Crystal & Symmetry & Case & Theory & Theoretical smallest direct gap [eV] & measured \\
\hline
trigonal HfTi$_3$Si$_2$C$_6$ & No. 156 & +1.5% biaxial strain in the (0001) plane, other dimensions held & GLLB-SC & 1.889 & - \\
monoclinic MgRuSi$_2$O$_6$ & No. 12 & - & r2SCAN & 1.740 & - \\
ZnTe (zinc telluride) & - & - & CAM-B3LYP & 4.742 & band gap 2.25 eV (sphalerite, at Γ) \\
triclinic MgCdZnSe$_3$ & No. 1 & - & AM05 & 1.633 & - \\
tetragonal Cu$_4$TiSe$_4$ & No. 121 & on the lattice of Cu4TiS4 & HISS+SOC & 2.688 & unstrained Cu4TiSe4 (cubic, sulvanite-related 2x2x2 superstructure, F-43c): smallest direct gap 1.31 eV (powder, diffuse reflectance) \\
cubic ZrFeRhGa & No. 216 & at 3 GPa & SCAN & 0.336 & - \\
tetragonal lanthanum niobate & - & - & HISS+SOC & 6.661 & LaNbO4 (C2/c): optical gap 4.35 eV (from a fit that allows for excitons, at an unstated temperature, by diffuse reflectance, on a powder) \\
AlAs (aluminum arsenide) & - & +1% biaxial strain in the (111) plane, other dimensions held & TASK & 3.500 & unstrained AlAs (zincblende, F-43m): smallest direct gap 3.14 eV (300 K, transmission) \\